Simulation summary

Formula; Space group; Case; Theory; Volume [Å³ per atom]; experiment
cubic perovskite lanthanum aluminate; -; uniaxial [001] strain of -2%; GGA-PBEsol; 11; unstrained LaAlO3 (Pm-3m): volume 11.08 Å³/atom (diffraction)
Hf4ZrC5; I4/mmm; -; r²SCAN; 13; -
CdI2-type magnesium iodide; -; -; r²SCAN+D4; 35; volume 34.18 Å³/atom (150 K, diffraction)
tetragonal BST50; I4mm, #107; -; SevenNet-0 (machine-learned potential); 13; -